Computed values

FeB2 (Pmmn); LDA; volume 7 Å³/atom [expt.: FeB2 (P6/mmm): volume 8.12 Å³/atom (diffraction)]
HfAgZn2 (Immm, No. 71); GGA-PBEsol; volume 16 Å³/atom